Computed values

Measurements on unstrained BeO (bromellite, P63mc) find a highest zone-centre phonon of 1097 cm⁻¹ (Raman).
Task: estimate the DFT (LDA) result for beta-BeO (uniaxial strain ∥ [110]: -1%) (remark: without LO-TO splitting).
Answer: top zone-centre optical mode 991 cm-1

Q: What does PET-OMat-S (machine-learned potential) give for tetragonal ZnRhIrTa (space group I-4m2, No. 119) (uniaxial strain ∥ [001]: +0.75%) (remark: without LO-TO splitting)?
A: The top zone-centre optical mode is 193 cm-1.

Q: What does PET-OMat-S (machine-learned potential) give for CuAgHgSnSe2Te2 (space group C2) (+0.8% biaxial strain in the (010) plane) (remark: without LO-TO splitting)?
A: The top zone-centre optical mode is 189 cm-1.

Q: What does SevenNet-0 (machine-learned potential) give for monoclinic Al<sub>3</sub>InN<sub>3</sub>P (space group Pm, No. 6) (remark: without LO-TO splitting)?
A: The top zone-centre optical mode is 626 cm-1.

Measurements on unstrained ZnS (F-43m) find a highest zone-centre phonon of 276.9 cm⁻¹ (inelastic neutron scattering at room temperature).
Q: What does DFT-r2SCAN give for 4H-ZnS (space group P6<sub>3</sub>mc, No. 186) (uniaxial strain ∥ [11-20]: +1%) (remark: without LO-TO splitting)?
A: The top zone-centre optical mode is 339 cm-1.

Task: estimate the DFT-r2SCAN result for rhombohedral Ga<sub>5</sub>P<sub>4</sub>Sb (space group R3m, No. 160) (under 6 GPa pressure) (remark: without LO-TO splitting).
Answer: top zone-centre optical mode 409 cm-1

Measurements on unstrained PtCoO2 (delafossite, R-3m) find a highest zone-centre phonon of 728 cm⁻¹ (A1g, highest of Raman-active modes only, Raman scattering).
Q: What does DFT-PBEsol give for PtCoO2 (space group R-3m) (-1.2% biaxial strain in the (0001) plane) (remark: without LO-TO splitting)?
A: The top zone-centre optical mode is 708 cm-1.

Task: estimate the DFT-r2SCAN result for Ca2SSe (space group R-3m) (+1.5% biaxial strain in the (0001) plane) (remark: without LO-TO splitting).
Answer: top zone-centre optical mode 261 cm-1

Task: estimate the DFT-PBEsol result for Mg3HgO4 (space group Pmmm) (remark: without LO-TO splitting).
Answer: top zone-centre optical mode 561 cm-1

Task: estimate the PET-OMAD-S+D3(BJ) (machine-learned potential) result for BiSb3Te6 (space group Cm) (remark: without LO-TO splitting).
Answer: top zone-centre optical mode 169 cm-1

Q: What does MACE-MPA-0 (machine-learned potential) give for orthorhombic PtPd<sub>2</sub>MnO<sub>6</sub> (space group Cmmm, No. 65) ((001) biaxial strain, ε = +1.5%) (remark: without LO-TO splitting)?
A: The top zone-centre optical mode is 603 cm-1.

Task: estimate the HSEsol result for cubic Ni<sub>4</sub>AgNb (space group F-43m, No. 216) (remark: without LO-TO splitting).
Answer: top zone-centre optical mode 414 cm-1

Q: What does DFT-PBEsol give for PtAl4 (space group R-3m) (remark: without LO-TO splitting)?
A: The top zone-centre optical mode is 370 cm-1.

Task: estimate the DFT-PBEsol result for tetragonal NiFeHfSi<sub>2</sub> (space group I-4m2, No. 119) (-2.4% strain along [001], no Poisson relaxation) (remark: without LO-TO splitting).
Answer: top zone-centre optical mode 560 cm-1

Task: estimate the MEAM (force field) result for tetragonal Pd<sub>7</sub>V (space group I4/mmm, No. 139) (remark: without LO-TO splitting).
Answer: top zone-centre optical mode 252 cm-1

Q: What does DFT-HSE06 give for triclinic RuLaBa<sub>2</sub>O<sub>6</sub> (space group P-1, No. 2) (remark: not the ground state; without LO-TO splitting)?
A: The top zone-centre optical mode is 759 cm-1.

Q: What does optPBE-vdW give for Hf2W3Mn (space group R-3m) (remark: without LO-TO splitting)?
A: The top zone-centre optical mode is 294 cm-1.

Q: What does AM05 give for tetragonal La<sub>2</sub>AsTe (space group P4/mmm, No. 123) (remark: without LO-TO splitting)?
A: The top zone-centre optical mode is 179 cm-1.

Q: What does DFT-HSE06 give for CrB-type YSi (uniaxial strain ∥ [100]: -1.6%) (remark: without LO-TO splitting)?
A: The top zone-centre optical mode is 347 cm-1.

Q: What does DFT-PBEsol give for triclinic AlInAg<sub>2</sub>S<sub>2</sub>Se<sub>2</sub> (space group P1, No. 1) (remark: without LO-TO splitting)?
A: The top zone-centre optical mode is 415 cm-1.

Q: What does rVV10 give for triclinic Zr<sub>2</sub>TiSe<sub>3</sub>S<sub>3</sub> (space group P1, No. 1) (remark: without LO-TO splitting)?
A: The top zone-centre optical mode is 305 cm-1.

Q: What does PET-OMAD-S (machine-learned potential) give for tetragonal Cd<sub>4</sub>SSe<sub>2</sub>Te (space group P-4m2, No. 115) (remark: without LO-TO splitting)?
A: The top zone-centre optical mode is 249 cm-1.

Q: What does DFT-HSE06 give for B2 HfCo (remark: not the ground state; without LO-TO splitting)?
A: The top zone-centre optical mode is 184 cm-1.

Q: What does GFN1-xTB (tight binding) give for cubic SnSi<sub>7</sub>C<sub>8</sub> (space group F-43m, No. 216) (remark: without LO-TO splitting)?
A: The top zone-centre optical mode is 752 cm-1.